Computed values

Sn2VS6 (space group P-3m1), under an applied pressure of 2 GPa
functional: HSEsol
net magnetic moment: 0.11 μB/atom

CuNi4Co3 (space group P4mm), uniaxially strained by +2% along [100]
functional: DFT (PBE)
lattice constant c: 14.03 Å
density: 8.880 g/cm³
mean distance to the nearest neighbour: 2.468 Å
shortest distance from Co to its first shell of neighbours: 2.427 Å
longest distance from Co to its first shell of neighbours: 2.568 Å
mean transverse strain: -0.571 %

NbTa5C6 (space group C2/m), uniaxially strained by -0.8% along [100]
functional: PET-OMAD-S (machine-learned potential)
energy relative to the unstrained cell: 0.654 meV/atom
uniaxial stress, positive in tension: -2.358 GPa

MnTiSr2O6 (space group P4/mmm), under biaxial strain of -0.8% in the (001) plane
functional: SCAN
remark: not the ground state
net magnetic moment: 0.30 μB/atom

In2GaAlSb4 (space group P3m1), -2.4% biaxial strain in the (0001) plane
functional: DFT (PBEsol)
remark: without LO-TO splitting
highest zone-center phonon frequency: 315 cm-1

NiCoFe2 (space group Fm-3m)
functional: vdW-DF-cx
net magnetic moment: 1.96 μB/atom

Mo3S4Se2, sheet
functional: DFT (PBE)
ionization energy: 5.65 eV

TaLaO4 (space group P2/c)
functional: DFT (PBEsol)
volume: 13.6 Å³/atom
experiment: TaLaO4 (Cmc21): volume 13.70 Å³/atom (diffraction)

monoclinic InSe (space group C2/m)
functional: vdW-DF-cx
hole mass (harmonic mean over directions): 0.234 m_e
experiment: InSe (gamma-rhombohedral, R3m): hole mass 0.17 m_e (along c, quoted measured value from earlier work)

orthorhombic MgLiN
functional: PBE0@PBE
calculated band gap: 4.13 eV
experiment: MgLiN (alloy, Fm-3m): band gap 3.3 eV

PtWS4 (space group P-6m2)
functional: PBE+D3(BJ)
density of states within about 0.2 eV of the Fermi level: 0.526 states/eV per atom

MoP (space group F-43m)
functional: TPSS
net magnetic moment: 0.51 μB/atom